First-principles data

Task: estimate the PBE+U result for orthorhombic AlGd$_3$P$_3$ [Cmce].
Answer: cell volume per atom 22.3 Å3/atom

Q: What does MACE-MPA-0 (machine-learned potential) give for ScYAl2O6 [P-3m1] (remark: without LO-TO splitting)?
A: The highest optical phonon frequency at Γ is 790 cm⁻¹.

Q: What does N12 give for hexagonal NiTiGe [P$\bar{6}$2m]?
A: The density of electronic states g(E) within roughly 0.2 eV on either side of the Fermi level is 0.655 states/eV per atom.

Q: What does r2SCAN+SOC give for trigonal Nb$_3$TiGe$_2$Sn$_2$ [P3m1]?
A: The cell volume per atom is 19.7 Å3/atom.

Task: estimate the PET-OMat-S (machine-learned potential) result for monoclinic ScY$_5$Sb$_6$ [C2/m] (biaxially strained by +0.75% in the (001) plane).
Answer: total energy per atom referenced to zero strain 0.849 meV per atom and mean in-plane stress σ$_∥$ (positive = tensile) 0.618 GPa

Task: estimate the PET-OMat-S (machine-learned potential) result for orthorhombic Pt$_2$FeCr [Pmma].
Answer: cell volume per atom 13.3 Å3/atom

Q: What does TPSS give for HP2-SiS$_2$ [P2$_1$/c]?
A: The effective mass of electrons is 0.98 m_0.

Task: estimate the MACE-MPA-0 (machine-learned potential) result for tetragonal Ag$_2$Co [I4/mmm].
Answer: Voigt–Reuss–Hill shear modulus 38.97 GPa, polycrystalline Young's modulus (Hill) 104.3 GPa, elastic stiffness coefficient c$_{11}$ 199.4 GPa, elastic stiffness coefficient c$_{12}$ 54.95 GPa, elastic stiffness coefficient c$_{13}$ 86.97 GPa and elastic stiffness coefficient c$_{33}$ 123.1 GPa

Q: What does HSE06+D3 give for monoclinic C$_{16}$H$_{11}$BrO [P2$_1$/c] (under 3 GPa)?
A: The cell volume per atom is 9.0 Å3/atom.
Experimentally, C16H11BrO (P21/c) at ambient pressure has a volume of 10.64 Å³/atom (153 K, diffraction).

Task: estimate the GGA-PBEsol result for monoclinic Ni$_2$Cd$_2$MgO$_5$ [Cm].
Answer: E$_{form}$ -1.12 eV/atom

Q: What does GGA-PBEsol give for cubic Ni$_7$Mn [Fm$\bar{3}$m] (under 4 GPa)?
A: The density of electronic states g(E) within roughly 0.2 eV on either side of the Fermi level is 1.249 states/eV per atom, the spin polarisation near the Fermi level is -52.31 % and the maximum spin magnetic moment on a single atom is 3.115 Bohr magnetons.

Task: estimate the r²SCAN result for monoclinic ordered Sn$_{0.75}$Ge$_{0.25}$Te [P2/c].
Answer: theoretical minimum direct band gap 0.286 eV

Q: What does PBEsol+D3(BJ) give for Cs3BiAs6Se12 [P-3] (remark: doubtful: it includes the strain energy of another functional's geometry)?
A: The E$_{form}$ is -0.34 eV/atom.

Task: estimate the WC result for cubic CoTi [Pm$\bar{3}$m] (remark: doubtful: the cell isn't fully relaxed).
Answer: total magnetic moment per atom 0.00 μB per atom

Task: estimate the r2SCAN-L result for tetragonal AlPb$_2$Mn$_5$ [I4/mmm] (remark: doubtful: it includes the strain energy of another functional's geometry).
Answer: E$_{form}$ 0.29 eV/atom

Q: What does PET-OMAD-S (machine-learned potential) give for Ba2ZnAsSb [Cmc21] (remark: without LO-TO splitting)?
A: The highest optical phonon frequency at Γ is 217 cm⁻¹.

Task: estimate the MACE-MPA-0 (machine-learned potential) result for Pb5SSeTe3 [No. 160] (remark: doubtful: it relaxed to a cell whose proportions differ from the given one's by over 8%).
Answer: E$_{form}$ -0.31 eV/atom

Task: estimate the SOGGA result for D022 InPd$_3$.
Answer: density of electronic states g(E) within roughly 0.2 eV on either side of the Fermi level 0.454 states/eV per atom, Fermi velocity averaged over the Fermi surface 5.774 10⁵ m/s, Voigt–Reuss–Hill shear modulus 56.46 GPa, polycrystalline Young's modulus (Hill) 153.4 GPa, elastic stiffness coefficient c$_{11}$ 236.9 GPa and elastic stiffness coefficient c$_{12}$ 133.9 GPa

Q: What does r2SCAN+SOC give for tetragonal ZnFe$_2$Ti [P4/mmm] (remark: doubtful)?
A: The total magnetic moment per atom is 0.77 μB per atom.

Q: What does GGA-PBEsol give for Tm3PbB [Pm-3m, no. 221]?
A: The E$_{form}$ is -0.28 eV/atom.

Task: estimate the OFR2 result for rhombohedral BiSr$_3$O$_6$ [R$\bar{3}$] (-1% uniaxial deformation along [0001]) (remark: doubtful: the average over energy may be far from the value at the Fermi level itself, and can even change the other way).
Answer: density of electronic states g(E) within roughly 0.2 eV on either side of the Fermi level 1.246 states/eV per atom

Task: estimate the TASK result for rhombohedral VSrF$_6$ [R$\bar{3}$m] (AFM, alternating (10$\bar{1}$1) planes).
Answer: total magnetic moment per atom 0.00 μB per atom

Q: What does mTASK give for tetragonal Ti$_2$MgHfAs$_2$ [I4mm]?
A: The theoretical energy gap is 0.00 eV.

Task: estimate the PET-OMat-S (machine-learned potential) result for tetragonal Al$_2$Ni$_5$Mg [I4/mmm].
Answer: incompressibility 145 GPa

Q: What does HSE06+D3(BJ) give for monoclinic C$_5$H$_4$Br$_2$OS$_2$ [C2/c]?
A: The theoretical minimum direct band gap is 3.674 eV.

Q: What does LAK give for Y3PSb2 [P-3m1] (+0.75% biaxial strain in the (0001) plane)?
A: The density of electronic states g(E) within roughly 0.2 eV on either side of the Fermi level is 0.120 states/eV per atom.

Q: What does GGA-PBEsol give for LN-type SnZnO$_3$?
A: The theoretical minimum direct band gap is 1.252 eV.
In the lab, SnZnO3 (R3c) shows a band gap of 3.4 eV.

Task: estimate the GGA-PBEsol result for Fe5Co2Pt [R3m] (+4.5% biaxial strain in the (0001) plane).
Answer: total magnetic moment per atom 2.20 μB per atom

Task: estimate the DD-RSH-CAM result for tetragonal GeS$_2$ [I$\bar{4}$2d].
Answer: theoretical minimum direct band gap 4.556 eV

Q: What does GGA-PBEsol give for trigonal Ga$_2$Mn$_2$Si [P$\bar{3}$m1] (biaxially strained by -2% in the (0001) plane)?
A: The total energy per atom referenced to zero strain is 12.78 meV per atom and the mean in-plane stress σ$_∥$ (positive = tensile) is -7.511 GPa.

Q: What does GGA-PBEsol give for orthorhombic FeV$_{11}$ [Immm]?
A: The density of electronic states g(E) within roughly 0.4 eV on either side of the Fermi level is 1.331 states/eV per atom, the Voigt–Reuss–Hill shear modulus is 45.44 GPa, the polycrystalline Young's modulus (Hill) is 127.0 GPa, the Voigt-Reuss-Hill Poisson ratio ν$_{VRH}$ is 0.398, the polycrystalline P-wave velocity is 6.292 km/s and the v$_t$ (polycrystal) is 2.591 km/s.

Q: What does r²SCAN give for Mo2PtCo5 [Amm2]?
A: The cell volume per atom is 12.2 Å3/atom.